First-principles data

Li$_{4}$TeO$_{5}$ (No. 2), F substituting for O (FO) (site 5 of 5), 1 in 20 by HSE -> computed width of the largest electronic gap close to E$_{F}$ 1.988 eV, computed E$_{LUMO}$ − E$_{HOMO}$ 1.582 eV, total spin magnetic moment of the cell 1 Bohr magnetons, largest single-site spin moment (m$_{max}$) 0.204 Bohr magnetons
La$_{2}$SiO$_{5}$ (No. 14), B substituting for Si (BSi), 1 in 4 by HSE -> computed width of the largest electronic gap close to E$_{F}$ 3.859 eV, computed E$_{LUMO}$ − E$_{HOMO}$ 2.313 eV, total spin magnetic moment of the cell 1 Bohr magnetons, largest single-site spin moment (m$_{max}$) 0.599 Bohr magnetons; vs measured: La2SiO5 (P21/c): optical gap 4.94 eV (undoped, indirect Tauc plot, diffuse reflectance)
wolframite-type GaTaO4 (P2/c), Pt substituting for Ga, 1 in 4 by SCAN0 (remark: doubtful) -> computed width of the largest electronic gap close to E$_{F}$ 2.376 eV; vs measured: undoped GaTaO4 (P2/c): band gap 4.61 eV (powder, diffuse reflectance)
MgIn$_{2}$Po$_{4}$ (No. 82) by HSE -> computed width of the largest electronic gap close to E$_{F}$ 1.001 eV, computed E$_{LUMO}$ − E$_{HOMO}$ 1.001 eV
tetragonal perovskite BaTiO$_{3}$ by TPSS -> computed width of the largest electronic gap close to E$_{F}$ 2.036 eV, computed E$_{LUMO}$ − E$_{HOMO}$ 2.036 eV; vs measured: band gap 3.3 eV (n-type)
Rb$_{2}$CN$_{2}$ (No. 12), Si substituting for C (SiC), 1 in 7 by r²SCANh -> computed width of the largest electronic gap close to E$_{F}$ 2.813 eV, computed E$_{LUMO}$ − E$_{HOMO}$ 2.813 eV
BaCu$_{3}$InS$_{4}$ (No. 40), Ga substituting for In (GaIn), 1 in 4 by HSE12 -> computed width of the largest electronic gap close to E$_{F}$ 2.588 eV, computed E$_{LUMO}$ − E$_{HOMO}$ 2.588 eV; vs measured: undoped BaCu3InS4 (Ama2): band gap 2.02 eV (UV-vis diffuse reflectance)
CdI$_{3}$ (No. 5) by r²SCAN -> computed width of the largest electronic gap close to E$_{F}$ 2.169 eV, computed E$_{LUMO}$ − E$_{HOMO}$ 2.169 eV